Simulation summary

Formula  Symmetry  Case  Functional  Remark  Result  experiment
CaSr5(0 1 0) surface  Pmmn  6.2 Å thick film  rev-vdW-DF2  doubtful: it includes the strain energy of another functional's geometry  γ_surf 0.5 J m⁻²  -
α-NiMoO4  C2/m  H substituting for O (site 5 of 5), 1 in 16  hybrid DFT (HSE06)  -  substitutional energy 3.4 eV  -
Co4P2Zr(0 0 1) surface  P42/mnm  3.5 Å thick film  hybrid DFT (HSE06)  doubtful: it includes the strain energy of another functional's geometry  γ_surf 2.0 J m⁻²  -
Ni2AuCu  P4mm  Pd substituting for Ni (12-fold site), 1 in 16  DFT (r2SCAN)  -  N(E) within ~0.4 eV of EF 0.765 states/eV per atom; spin polarization near EF -58.50 %; net spin magnetization integrated over the cell 9.807 μB; largest single-site spin moment (m_max) 0.756 μB  -
Cu2Ga3Zr2  P21/m  neutral Zr interstitial, supercell of 28 atoms  DFT (r2SCAN)  -  N(E) within ~0.4 eV of EF 0.379 states/eV per atom  -
cation-ordered wurtzite N4WZn3  -  Au at the Zn position (site 2 of 2), 1/12 substitution  r²SCAN0  -  computed max. energy gap near EF 2.316 eV; computed HOMO-LUMO gap 1.817 eV; net spin magnetization integrated over the cell 1 μB; largest single-site spin moment (m_max) 0.322 μB  undoped N4WZn3 (Pmn21): band gap 4.0 eV (powder, diffuse reflectance)
AgPd8Zn2  C2/m  neutral Ag on the Pd site (site 1 of 4), supercell of 33 atoms  DFT (r2SCAN)  -  N(E) within ~0.4 eV of EF 0.656 states/eV per atom  -
La2Ni3Ru  R-3m  Y at the La position, 1/8 substitution  vdW-DF-cx  -  N(E) within ~0.4 eV of EF 0.861 states/eV per atom  -
SnAs  -  (100) film, about 8 Å thick, with In for the outermost Sn  DFT (PBEsol)  -  mean distance to the closest neighbouring atom 2.652 Å; vertical distance between the top and bottom atoms 6.567 Å; distance from a substituent to the closest unsubstituted atom of the slab 2.636 Å  -
In2Ni9Sn  P4/mmm  Zn at the Ni position (site 1 of 4), 1/36 substitution  MACE-MPA-0 (machine-learned potential)  -  substitutional energy 0.1 eV  -
AsB5P2Sb2  P1  -  PET-MAD-S 1.6 (machine-learned potential)  -  elastic-constant Debye temperature TD 648.8 K  -
Au2InSr  R-3m  -  DFT (PBEsol)  -  N(E) within ~0.4 eV of EF 0.454 states/eV per atom  -